Simulation summary

SrCdZnAs2 [P3m1] / PET-OMAD-S (machine-learned potential) / modulus of rigidity (Hill average): 28.30 GPa / modulus of elasticity (Hill average): 72.34 GPa / C$_{11}$: 102.8 GPa / C$_{12}$: 34.22 GPa / C$_{13}$: 32.33 GPa / C$_{33}$: 87.41 GPa
In1 N3 Si1 Zn1 [Cc] / PET-OMat-S (machine-learned potential) / modulus of rigidity (Hill average): 84.91 GPa / modulus of elasticity (Hill average): 215.8 GPa / highest Γ-point phonon frequency of the simulation cell: 838.3 cm⁻¹ / Hill-averaged Poisson ratio: 0.271 / isotropic aggregate V$_P$: 6.894 km/s / transverse wave speed c$_T$ in a polycrystalline solid: 3.865 km/s
lithium tetraselenophosphate [I$\bar{4}$2m] / SevenNet-0+D3(BJ) (machine-learned potential) / modulus of rigidity (Hill average): 4.43 GPa / modulus of elasticity (Hill average): 12.59 GPa / C$_{11}$: 36.47 GPa / C$_{12}$: 24.16 GPa / C$_{13}$: 24.51 GPa / C$_{33}$: 25.82 GPa
Ag [Fm-3m] / PET-MAD-S 1.6 (machine-learned potential) / modulus of rigidity (Hill average): 30.06 GPa / modulus of elasticity (Hill average): 80.57 GPa / C$_{11}$: 107.1 GPa / C$_{12}$: 72.35 GPa / C$_{44}$: 43.40 GPa / Hill-averaged Poisson ratio: 0.340; vs experiment: shear modulus = 30.3 GPa (fcc), Young's modulus = 83 GPa (polycrystal, annealed, commercial purity), C11 = 124 GPa (single crystal, 300 K), C12 = 90.7 GPa (single crystal), C44 = 46 GPa (fcc, single crystal), Poisson's ratio = 0.37 (fcc)